DFT results

We ran vdW-DF-cx on HfNb2Te6 in P-31m and found that its computed band-gap energy is 0.0 eV. When tetragonal ScAl5N6 in P-4m2 (-0.8% biaxial strain parallel to (110)) is calculated with MS1, the computed band-gap energy is 3.0 eV. In the lab, GdNbO4 (C2/c) shows an optical gap of 4.93 eV (from a fit that allows for excitons, at an unstated temperature, by diffuse reflectance, on a powder). We ran PBEsol+SOC on tetragonal GdNbO4 in I41/amd and found that its computed band-gap energy is 3.5 eV. We ran HSE06 on tetragonal MgTi2Cr in P4/mmm (at the lattice parameters of MgTi2Mo) and found that its computed band-gap energy is 0.0 eV. We ran HISS+SOC on trigonal Hf2ZrSeTe5 in P3m1 (6 GPa) and found that its computed band-gap energy is 0.0 eV. When In2SnTeO8 in Cmmm (at 4 GPa) is calculated with r2SCANh, the computed band-gap energy is 2.6 eV. Experiment gives GeTe (R3m) an optical gap of 0.5 eV. When GeTe in Pnma is calculated with LDA (remark: doubtful: the gap is so narrow that the bands may be crossed or inverted), the computed band-gap energy is 0.1 eV. We ran PBEsol on rhombohedral KSrP in R-3m and found that its computed band-gap energy is 0.6 eV. We ran PBEsol on rhombohedral YAgOS in R-3m (at the lattice parameters of YAgOSe) and found that its computed band-gap energy is 0.8 eV. When SrMoO4 in I41/amd is calculated with AM05, the computed band-gap energy is 4.0 eV. Experimentally, unstrained HfSe2 (1T octahedral layered, P-3m1) has a band gap of 1.13 eV. We ran M08-SO on 1T-HfSe2 in P-3m1 (+1.5% biaxial strain in the (0001) plane, other dimensions held) and found that its computed band-gap energy is 3.5 eV. We ran HSE06 on tetragonal ordered Hf0.5Zr1.5Zn in P4mm (at the lattice parameters of HfZr3Au2) and found that its computed band-gap energy is 0.0 eV.